First-principles data

WTi3Si4 (Pm), at 5 GPa | PBE | density of states within about 0.2 eV of the Fermi energy: 0.558 states/eV per atom
tetragonal Ba<sub>2</sub>O<sub>6</sub>PbSn (#123) | r²SCAN (remark: doubtful) | density of states within about 0.2 eV of the Fermi energy: 0.152 states/eV per atom
hexagonal N<sub>5</sub>Ta<sub>2</sub>W<sub>3</sub> (#187) | LDA | density of states within about 0.2 eV of the Fermi energy: 0.353 states/eV per atom
cubic Cd<sub>2</sub>LiRu (#225) | LDA (remark: doubtful) | density of states within about 0.2 eV of the Fermi energy: 0.506 states/eV per atom
monoclinic GeNi<sub>3</sub>PtSi<sub>3</sub> (#6) | BLYP | density of states within about 0.2 eV of the Fermi energy: 0.348 states/eV per atom
Ni3AgCu2Ge2 (Pmm2) | revPBE | density of states within about 0.2 eV of the Fermi energy: 0.707 states/eV per atom
hexagonal AlIn (#187) | r²SCAN | density of states within about 0.2 eV of the Fermi energy: 0.425 states/eV per atom
HfZr (P-6m2), +1% biaxial strain in the (0001) plane | PBE | density of states within about 0.2 eV of the Fermi energy: 0.900 states/eV per atom | mean Fermi velocity ⟨v<sub>F</sub>⟩: 3.214 10⁵ m/s | strain energy: 2.664 meV atom⁻¹ | average in-plane stress (tensile positive): 1.753 GPa
orthorhombic Cd<sub>2</sub>S<sub>3</sub>Sn<sub>2</sub>Te (#47), at p = 4 GPa | WC | density of states within about 0.2 eV of the Fermi energy: 0.193 states/eV per atom
cubic AuZn (#221), cell parameters taken from AuCd | r²SCAN | density of states within about 0.2 eV of the Fermi energy: 0.253 states/eV per atom | mean Fermi velocity ⟨v<sub>F</sub>⟩: 15.25 10⁵ m/s
rhombohedral FeNi (#166), +1.6% equibiaxial strain in (0001) | PBE | density of states within about 0.2 eV of the Fermi energy: 0.986 states/eV per atom | mean Fermi velocity ⟨v<sub>F</sub>⟩: 3.247 10⁵ m/s | spin polarization P close to the Fermi level: -66.83 % | highest spin moment of any atom: 2.612 μ_B | average in-plane stress (tensile positive): 5.401 GPa; vs expt.: unstrained FeNi (alloy, Fm-3m): ordered moment 2.6 μB (for Fe, neutron diffuse scattering)
hexagonal divanadium nitride | r²SCAN | density of states within about 0.2 eV of the Fermi energy: 0.506 states/eV per atom
orthorhombic BrNTi<sub>2</sub> (#25), (001) in-plane biaxial strain of +1.5%, no out-of-plane cell relaxation | rev-vdW-DF2 | density of states within about 0.2 eV of the Fermi energy: 0.586 states/eV per atom | mean Fermi velocity ⟨v<sub>F</sub>⟩: 2.148 10⁵ m/s
orthorhombic MoNb (#74) | PBEsol | density of states within about 0.2 eV of the Fermi energy: 0.616 states/eV per atom | mean Fermi velocity ⟨v<sub>F</sub>⟩: 6.683 10⁵ m/s
CrTiNbN3 (P3m1) | optB88-vdW | density of states within about 0.2 eV of the Fermi energy: 0.390 states/eV per atom | spin polarization P close to the Fermi level: -11.31 % | highest spin moment of any atom: 2.182 μ_B
CsKSnN2 (P-4m2) | r2SCAN+rVV10 | density of states within about 0.2 eV of the Fermi energy: 0.617 states/eV per atom
Ta2N (P63/mmc), on the lattice of Re2N | rVV10 | density of states within about 0.2 eV of the Fermi energy: 0.434 states/eV per atom
monoclinic MoN<sub>4</sub>Nb<sub>2</sub>Zr (#10), -1.6% strain applied along the [010] axis | PBEsol | density of states within about 0.2 eV of the Fermi energy: 0.279 states/eV per atom | strain energy: 3.205 meV atom⁻¹ | σ (uniaxial, tension positive): -5.895 GPa
rhombohedral AlInTe<sub>2</sub> (#166) | PBE | density of states within about 0.2 eV of the Fermi energy: 0.182 states/eV per atom | mean Fermi velocity ⟨v<sub>F</sub>⟩: 6.835 10⁵ m/s
trigonal C<sub>3</sub>CrMoTa (#156), +1% equibiaxial strain in (0001) | r²SCAN | density of states within about 0.2 eV of the Fermi energy: 0.449 states/eV per atom | spin polarization P close to the Fermi level: 13.50 % | highest spin moment of any atom: 2.050 μ_B
tetragonal CNTaTi (#123) | WC | density of states within about 0.2 eV of the Fermi energy: 0.371 states/eV per atom | mean Fermi velocity ⟨v<sub>F</sub>⟩: 7.501 10⁵ m/s
Re2S3Te (P3m1) | PBE | density of states within about 0.2 eV of the Fermi energy: 0.723 states/eV per atom | spin polarization P close to the Fermi level: 17.38 % | highest spin moment of any atom: 0.383 μ_B
fluorite-type CoSi2 (Fm-3m), +1.6% biaxial strain in the (001) plane | r²SCAN | density of states within about 0.2 eV of the Fermi energy: 0.327 states/eV per atom | mean Fermi velocity ⟨v<sub>F</sub>⟩: 7.684 10⁵ m/s | strain energy: 4.394 meV atom⁻¹ | average in-plane stress (tensile positive): 3.588 GPa
monoclinic Ge<sub>2</sub>Si<sub>2</sub>Ti<sub>3</sub>V (#6), -2.4% equibiaxial strain in (010) | PBEsol | density of states within about 0.2 eV of the Fermi energy: 0.531 states/eV per atom | strain energy: 14.48 meV atom⁻¹ | average in-plane stress (tensile positive): -6.770 GPa